## CaMg3Ti4N8 (#1)
PET-MAD-S 1.6 (machine-learned potential) results
remark: without LO-TO splitting
highest Γ-point phonon frequency: 800 cm-1

## HfNbCGe (#164)
RPA@r2SCAN results
formation energy per atom: -0.7 eV per atom

## InGaP2 (#156)
DFT (r2SCAN) results
directionally averaged hole effective mass (harmonic mean): 0.243 m₀

## Hg3ZnSTe3 (R3m)
DFT-PBEsol results
mean atomic volume: 31 A^3/atom

## CaPdPO6 (P312)
DFT (r2SCAN) results
volumetric mass density: 4.425 g/cm³
average nearest-neighbour interatomic distance: 1.803 Å
length of lattice vector a: 4.878 Å
unit-cell parameter c: 4.981 Å
⟨d_NN⟩ (Ca site, 6-fold coordination): 2.359 Å

## Mn4Al4Si3Ge (#107), NM calculation
DFT-PBEsol results
mean atomic volume: 14 A^3/atom

## chalcopyrite AgGaS2 (#122), under biaxial strain of +1.6% in the (100) plane, other dimensions fixed
MACE-MPA-0+D3(BJ) (machine-learned potential) results
E(ε) − E(0): 4.243 meV per atom
average in-plane stress (σ_xx + σ_yy)/2 (tensile > 0): 1.925 GPa

## CuTaVO6 (P-1), P-1 order with 67% unlike pairs
TASK results
remark: not the ground state
maximum local spin moment: 0.673 μB

## BaOsF6 (R-3m)
AM05 results
remark: doubtful: it includes the strain energy of another functional's geometry
formation energy per atom: -2.6 eV per atom

## C34H26 (#2), at 1 GPa
rVV10 results
mean atomic volume: 9 A^3/atom
lab value: C34H26 (P-1) at ambient pressure: volume 10.47 Å³/atom (293 K, diffraction)

## NaMoIn2F6 (#225)
DFT (LDA) results
net magnetic moment μ: 0.3 Bohr magnetons per atom

## In3AlNAs3 (P3m1), -1.2% biaxial strain in the (0001) plane
PET-OMat-S (machine-learned potential) results
E(ε) − E(0): 2.618 meV per atom
average in-plane stress (σ_xx + σ_yy)/2 (tensile > 0): -1.435 GPa

## KHgPS4 (#82)
DFT-PBEsol results
remark: doubtful
directionally averaged hole effective mass (harmonic mean): 2.781 m₀

## RuN3O3Cl (#186)
rVV10 results
elastic modulus C13: 8.72 GPa
elastic modulus C33: 26.79 GPa
elastic modulus C44: 1.86 GPa
VRH Poisson's ratio: 0.365

## pilsenite (Bi4Te3) (#166)
HSE12s results
mean atomic volume: 35 A^3/atom
lab value: volume 34.22 Å³/atom (diffraction)

## FePd2Ni (#10)
PET-OMat-S (machine-learned potential) results
incompressibility: 121 GPa

## Rb4Te3Se (#6), under biaxial strain of +3% in the (001) plane
PET-OMAD-S+D3(BJ) (machine-learned potential) results
E(ε) − E(0): 6.465 meV per atom
average in-plane stress (σ_xx + σ_yy)/2 (tensile > 0): 0.912 GPa

## Rh5AgP (#123)
PET-OMat-S (machine-learned potential) results
formation energy per atom: -0.1 eV per atom

## ZrCu4Mg (#216)
PET-OMat-S (machine-learned potential) results
lowest zone-centre optic mode frequency (negative when imaginary): 104.2 cm-1

## TaNb2VN4 (#25), at 9 GPa
PBE0 results
computed bandgap: 0.0 eV

## Mg2CdZnTe4 (#5)
SCAN+rVV10 results
remark: doubtful: it includes the strain energy of another functional's geometry
formation energy per atom: -0.7 eV per atom

## Ta2MnNi (#123)
PET-OMat-S (machine-learned potential) results
mean atomic volume: 14 A^3/atom

## TaGeW2Si2 (#38)
DFT (r2SCAN) results
length of lattice vector a: 3.351 Å
length of lattice vector b: 4.292 Å
unit-cell parameter c: 12.54 Å
volumetric mass density: 12.48 g/cm³
average nearest-neighbour interatomic distance: 2.576 Å
min. Ge–1NN distance: 2.636 Å

## Pt7Al (#225), [111] axis strained uniaxially by +1%
DFT-PBEsol results
mean atomic volume: 15 A^3/atom

## Lu2Cu2SrPbTe6 (Amm2)
DFT-PBEsol results
formation energy per atom: -0.9 eV per atom

## K2InH5 (#123)
hybrid DFT (HSE06) results
computed smallest valence-to-conduction band gap at the same k-point: 2.486 eV
Voigt–Reuss–Hill shear modulus: 9.53 GPa
aggregate Young's modulus Y (VRH): 24.13 GPa
elastic modulus C11: 32.96 GPa
elastic modulus C12: 1.54 GPa
elastic modulus C13: 9.25 GPa

## HfV3Pb2C2 (#156)
MS1 results
remark: doubtful: it includes the strain energy of another functional's geometry
formation energy per atom: -0.3 eV per atom

## Y2Pt5P2 (P4/mmm)
DFT-PBEsol results
mean atomic volume: 17 A^3/atom

## NbWMo2 (#225)
optB86b-vdW results
computed bandgap: 0.0 eV

## SrAuSn3 (I4mm)
DFT-PBEsol results
density of states within about 0.2 eV of the Fermi energy: 0.303 states/eV per atom

## TiReS3Se (#160)
BEEF-vdW results
mean atomic volume: 20 A^3/atom

## CoNi2Sn (#123)
DFT (r2SCAN) results
net magnetic moment μ: 0.3 Bohr magnetons per atom